Computed values

1. vacancy-ordered double perovskite cesium hexabromotellurate: MS2 calculated band gap 2.2 eV; vs expt.: optical gap 2.2 eV (optical)
2. cotunnite-type SnCl2 (Pnma): BLYP (remark: it relaxed far from the starting structure) lattice constant a 8.268 Å, lattice constant b 4.352 Å, lattice constant c 17.791 Å; vs expt.: a = 7.793, b = 4.43, c = 9.207 Å (diffraction, on the paper's own axes)
3. tolbachite (cupric chloride): r²SCAN+U+rVV10 spin moment of Cu 0.58 μB; vs expt.: ordered moment 0.5 μB (for Cu, at 2 K, by neutron diffraction, on a powder)
4. AgPd(IO3)3 (P-1): AM05 (remark: it relaxed far from the starting structure) lattice constant a 7.249 Å, lattice constant b 8.944 Å, lattice constant c 7.862 Å, cell angle α 66.43 degrees, cell angle β 84.79 degrees, cell angle γ 91.33 degrees
5. KAg11V4O16 (Pbca), on the r2SCAN structure: r²SCAN0 calculated band gap 3.1 eV
6. BaSm2CuO5 (Pnma, no. 62): PBE0 (remark: 4f moments left out) spin moment of Cu 0.71 μB
7. CeSi (cerium monosilicide) (Pnma, no. 62): HSE06+D3 spin moment of Ce 1.12 μB
8. L12 ScAl3 (Pm-3m), on the r2SCAN structure: RPA bulk modulus 93 GPa; vs expt.: bulk modulus 99 GPa (L1_2, 298 K)
9. 3C-SiC (F-43m): BLYP (remark: without LO-TO splitting) highest zone-center phonon 757 cm⁻¹; vs expt.: highest zone-centre phonon 797.5 cm⁻¹ (3C (zinc blende), 292 K, FTIR reflectance)
10. CdI2-type tin(IV) selenide: revPBE (remark: it relaxed far from the starting structure) lattice constant a 3.901 Å, lattice constant c 9.191 Å; vs expt.: a = 3.811 Å (CdI2 type (C6))
11. pyrophanite (manganese(II) titanate) (R-3, no. 148): r²SCANh spin moment of Mn 4.14 μB; vs expt.: ordered moment 4.55 μB (powder, for Mn, 4.2 K, neutron diffraction)
12. Na2In2SiS6 (Cc, no. 9): r²SCAN+D4 formation energy -1.0 eV per atom
13. antifluorite Mg2Ge (Fm-3m), on the r2SCAN structure: QSGW with the vertex calculated least direct gap 1.82 eV; vs expt.: smallest direct gap 1.64 eV (antifluorite, E0 transition at k = 0, tentative assignment, electroreflectance)
14. alpha-bismuth(III) oxide (P2_1/c, no. 14): revTPSS calculated least direct gap 2.48 eV; vs expt.: Bi2O3 (β, tetragonal, P-421c): band gap 2.58 eV
15. alpha-BeCl2 (Ibam): r²SCAN-L formation energy -1.6 eV per atom; vs expt.: formation enthalpy -1.71 eV/atom (SiS2 type)
16. GdPt (Pnma, no. 62): PBEsol formation energy -1.2 eV per atom; vs expt.: formation enthalpy -218.6 kJ/mol (powder, direct synthesis calorimetry)
17. 1T-zirconium(IV) sulfide (P-3m1, no. 164): LDA highest phonon at Γ with LO-TO splitting 347 cm⁻¹
18. zircon-type ytterbium orthophosphate: LDA lattice constant a 6.744 Å, lattice constant c 5.931 Å; vs expt.: a = 6.824, c = 5.98 Å (zircon)
19. delta-NbNi3: PBE volume 12 Å³ per atom; vs expt.: volume 12.32 Å³/atom (diffraction)
20. post-perovskite calcium iridate: PBE+D3 isotropic shear modulus 75.8 GPa, isotropic Young's modulus 198 GPa, isotropic Poisson's ratio 0.305, elastic constant C11 382 GPa, elastic constant C12 99.0 GPa, elastic constant C13 76.4 GPa
21. Na2CdSnS4 (C2, no. 5): r²SCAN+rVV10 formation energy -0.9 eV per atom
22. Re2O7 (P212121): r²SCAN+rVV10 formation energy -1.6 eV per atom; vs expt.: formation enthalpy -1241 kJ/mol, or -1.429 eV/atom
23. hexagonal PtPb: vdW-DF-cx lattice constant a 4.311 Å, lattice constant c 5.494 Å; vs expt.: a = 4.25, c = 5.46 Å (NiAs type (B8))
24. CaNb2O6 (Pbcn): r²SCAN0 volume 12 Å³ per atom; vs expt.: volume 12.41 Å³/atom (diffraction)